Formula; Symmetry; Theory; Result; observed
GaCl (gallium chloride); Cmcm, no. 63; r2SCAN+rVV10; calculated least direct gap 1.91 eV; -
Rb2GeS3; C2/m; hybrid DFT (HSE06); calculated least direct gap 3.52 eV; -
SrAlH₅ (strontium aluminum hydride); Ama2, no. 40; hybrid DFT (HSE06); calculated least direct gap 4.81 eV; -
K₂Zn₂Be₂Si₃O₁₁; Imma, no. 74; hybrid DFT (HSE06); calculated least direct gap 5.53 eV; -
Na₃Mg₂SbO₆; C2/m, no. 12; hybrid DFT (HSE06); calculated least direct gap 5.28 eV; -
Rb₂Sn₂O₃ (rubidium tin oxide); Cmcm, no. 63; hybrid DFT (HSE06); calculated least direct gap 2.26 eV; -
LuOCl; P4/nmm, no. 129; DFT (r2SCAN); calculated least direct gap 5.15 eV; -
alpha-NaCoO₂; -; hybrid DFT (HSE06); calculated least direct gap 4.23 eV; -
BaCu₂SeS; Pnma, no. 62; hybrid DFT (HSE06); calculated least direct gap 1.88 eV; -
AgCuI2; P3m1; hybrid DFT (HSE06); calculated least direct gap 2.50 eV; -
Ca₁₁Te₉Br₄; C2/m, no. 12; hybrid DFT (HSE06); calculated least direct gap 2.68 eV; -
Cu₃Mg₂SbO₆; C2/m, no. 12; hybrid DFT (HSE06); calculated least direct gap 2.47 eV; -
Zn₂ThGe₄O₁₂; P4/nbm, no. 125; hybrid DFT (HSE06); "calculated least direct gap 4.49 eV; density 5.94 g/cm³"; -
NaBaP₇ (sodium barium phosphide); P2₁/m, no. 11; hybrid DFT (HSE06); calculated least direct gap 2.40 eV; -
La2(CN2)NCl; Cmmm; DFT (r2SCAN); calculated least direct gap 2.72 eV; -
LaBi(PO4)2; I-4m2; hybrid DFT (HSE06); calculated least direct gap 6.10 eV; -
ZnGeWO₆; P312, no. 149; hybrid DFT (HSE06); calculated least direct gap 3.99 eV; -
ZnBeO₂ (zinc beryllium oxide); I4̄2d, no. 122; hybrid DFT (HSE06); calculated least direct gap 4.60 eV; -
Ga₃AlO₆ (gallium aluminum oxide); R3, no. 146; hybrid DFT (HSE06); calculated least direct gap 5.39 eV; Al0.5Ga1.5O3 (alloy, monoclinic beta, C2/m): band gap = 5.15 eV (film, XPS energy loss onset)
Ca2BiF; P21/c; hybrid DFT (HSE06); calculated least direct gap 1.56 eV; -
K₂BiF₅ (potassium bismuth fluoride); Cmcm, no. 63; hybrid DFT (HSE06); calculated least direct gap 6.45 eV; -
PbI₂ (lead iodide); Pmmn, no. 59; rev-vdW-DF2; calculated least direct gap 1.94 eV; PbI2 (P-3m1): band gap = 2.55 eV
Sr₆YSc(BO₃)₆; R3̄, no. 148; hybrid DFT (HSE06); calculated least direct gap 6.61 eV; -
3R-AgRhO₂; -; hybrid DFT (HSE06); calculated least direct gap 2.46 eV; -
CsBePS₄; I4̄, no. 82; r2SCAN+rVV10; calculated least direct gap 3.51 eV; -
BaMgH₄ (barium magnesium hydride); Cmcm, no. 63; hybrid DFT (HSE06); calculated least direct gap 3.54 eV; -
Ba₄La₂NiO₈ (barium lanthanum nickel oxide); I4/mmm, no. 139; DFT (r2SCAN); calculated least direct gap 0.66 eV; -
HgAl₂O(BO₃)₂; R32, no. 155; hybrid DFT (HSE06); calculated least direct gap 4.24 eV; -
LiAlO2; P41212; DFT (r2SCAN); calculated least direct gap 5.50 eV; -
Cs₂Cu₂TiSe₄ (cesium copper titanium selenide); P4₂/mcm, no. 132; DFT (r2SCAN); calculated least direct gap 1.88 eV; -
Cu₃PS₄; P4̄3m, no. 215; hybrid DFT (HSE06); calculated least direct gap 1.34 eV; -
RhAs3; Im-3; hybrid DFT (HSE06); calculated least direct gap 0.10 eV; -